{"formula": "NaCaOsSiO6", "sg": "P21", "xc": "the RPA on the spins' coupling (on r²SCAN+U's orbitals)", "lead of parallel spins by the RPA [meV per magnetic atom]": -69}
{"formula": "titanium manganese germanide Ti2MnGe", "sg": "F-43m", "xc": "r2SCAN meta-GGA", "largest atomic moment [μB]": 2.76, "magnetisation [T]": 0.19, "size of the spin polarisation at Fermi level [%]": 87}
{"formula": "CuCrSnSe4", "sg": "Imma", "xc": "r2SCAN meta-GGA", "magnetic moment [μB per atom]": 0.00}
{"formula": "Na3PbTi2(CN2)6", "sg": "P-31m", "xc": "r2SCAN meta-GGA", "shear modulus [GPa]": 25, "Young's modulus [GPa]": 67}
{"formula": "LiMn2IrPt2", "sg": "P4/mmm", "xc": "r2SCAN meta-GGA", "volume [Å³ per atom]": 14.1}
{"formula": "LiMgCr6GaC3", "sg": "P2/m", "xc": "r2SCAN meta-GGA", "largest atomic moment [μB]": 1.95, "magnetisation [T]": 0.00, "size of the spin polarisation at Fermi level [%]": 0.00}
{"formula": "La2CuIn intermetallic", "sg": "Fm-3m", "case": "(110) facet", "xc": "GGA-PBEsol", "surface energy [J/m²]": 0.77}
{"formula": "tin vanadium oxide SnVO2", "sg": "Pnnm", "xc": "r²SCAN+U+rVV10", "formation energy [eV per atom]": -1.85}
{"formula": "Bi2SbSe5", "sg": "Pbam", "xc": "a learned potential, on a structure that the potential relaxed and DFT didn't", "volume by a learned potential, on a structure that it relaxed and DFT didn't [Å³ per atom]": 29.62, "formation energy by a learned potential, on a structure that it relaxed and DFT didn't [eV per atom]": -0.239, "energy above rivals by a learned potential, on a structure that it relaxed and DFT didn't [meV per atom]": 49}
{"formula": "hafnia", "sg": "P321", "xc": "r2SCAN meta-GGA", "density [g/cm³]": 9.44, "cohesive energy [eV/atom]": 7.74, "experimental value": "HfO2 (monoclinic, P21/c): cohesive energy = 7.6959 eV per atom (0 K); HfO2 (tetragonal, P42/nmc): density = 10 g/cm³ (high-temperature form)"}
{"formula": "potassium zinc phosphide KZnP", "sg": "P6_3/mmc", "xc": "HSE06 with spin-orbit coupling", "calculated band gap [eV]": 1.75}
{"formula": "Ti2Mo3Al5 intermetallic", "sg": "I-4", "xc": "r2SCAN meta-GGA", "density [g/cm³]": 5.59, "energy above competing phases [meV/atom]": 135, "cohesive energy [eV/atom]": 4.67, "states at Fermi level [per eV per atom]": 0.72}
{"formula": "Tl4O(CO3)", "sg": "P2_1/m", "xc": "r2SCAN meta-GGA", "density [g/cm³]": 8.16, "cohesive energy [eV/atom]": 4.05}
{"formula": "Cs6CdBr6Cl2", "sg": "Fm-3m", "xc": "r²SCAN+rVV10", "bulk modulus [GPa]": 14}
{"formula": "indium aluminum arsenide In2AlAs3", "sg": "Cmc2_1", "xc": "r²SCAN+rVV10", "magnetic moment [μB per atom]": 0.00}
{"formula": "chromium trioxide", "sg": "Ama2", "xc": "r²SCAN+U+rVV10", "shear modulus [GPa]": 10, "Young's modulus [GPa]": 26}
{"formula": "Ta3Al3Bi4 intermetallic", "sg": "C2/m", "xc": "r²SCAN+rVV10", "formation energy [eV per atom]": -0.10}
{"formula": "mercury tin selenide Hg2SnSe2", "sg": "R-3m", "case": "start: HSE06", "xc": "G0W0@HSE06 with spin-orbit coupling", "margin of the class by G0W0 [eV]": 0.54}
{"formula": "magnesium cadmium telluride MgCd2Te3", "sg": "Cmc2_1", "xc": "HSE06 hybrid DFT", "magnetic moment [μB per atom]": 0.00}
{"formula": "VMnIn2 intermetallic", "sg": "P-1", "xc": "r2SCAN meta-GGA", "formation energy [eV per atom]": -0.09}
{"formula": "zinc beryllium tungsten nitride ZnBe3WN4", "sg": "R3m", "xc": "r2SCAN meta-GGA", "volume [Å³ per atom]": 8.4}
{"formula": "defect stannite zinc gallium selenide", "sg": "I-42m", "xc": "r²SCAN+rVV10", "density [g/cm³]": 5.24, "energy above competing phases [meV/atom]": 7, "cohesive energy [eV/atom]": 3.40, "experimental value": "ZnGa2Se4 (defect chalcopyrite, I-4): density = 5.21 g/cm³ (structure assignment uncertain)"}
{"formula": "CrXeF6", "sg": "P2_1/c", "xc": "r²SCAN+rVV10", "density [g/cm³]": 3.79, "energy above competing phases [meV/atom]": 3, "cohesive energy [eV/atom]": 3.10}
{"formula": "Mg3SnP2Se2", "sg": "Pmc2_1", "xc": "r2SCAN meta-GGA", "density [g/cm³]": 3.34, "energy above competing phases [meV/atom]": 8, "cohesive energy [eV/atom]": 3.46}
{"formula": "TaV2C2", "sg": "R-3m", "xc": "r2SCAN meta-GGA", "density [g/cm³]": 9.21, "energy above competing phases [meV/atom]": 66, "cohesive energy [eV/atom]": 7.10, "states at Fermi level [per eV per atom]": 0.49}
{"formula": "chromium tungsten nitride CrWN2", "sg": "Cmcm", "xc": "r2SCAN meta-GGA", "volume [Å³ per atom]": 10.2}
{"formula": "TmFePt6", "sg": "P4/mmm", "xc": "r2SCAN meta-GGA", "volume [Å³ per atom]": 15.7}
{"formula": "alpha-tin monosulfide", "case": "spin polarisation off", "xc": "r²SCAN+rVV10", "volume [Å³ per atom]": 24.6, "experimental value": "SnS (Pnma): volume = 24.31 Å³/atom (diffraction)"}
{"formula": "VNi9In2", "sg": "P4/mmm", "case": "(001) surface", "xc": "r2SCAN meta-GGA", "surface energy [J/m²]": 1.54}
{"formula": "barium zirconium niobium selenide BaZrNbSe5", "sg": "C2/m", "xc": "r²SCAN+rVV10", "density [g/cm³]": 5.33, "energy above competing phases [meV/atom]": 43, "cohesive energy [eV/atom]": 5.12, "states at Fermi level [per eV per atom]": 0.09}
{"formula": "Mn11As4Te5", "sg": "Cmme", "xc": "r²SCAN+rVV10", "bulk modulus [GPa]": 33}
{"formula": "copper tin oxide Cu3SnO5", "sg": "P2_1", "xc": "r²SCAN+rVV10", "density [g/cm³]": 6.73, "energy above competing phases [meV/atom]": 37, "cohesive energy [eV/atom]": 4.49}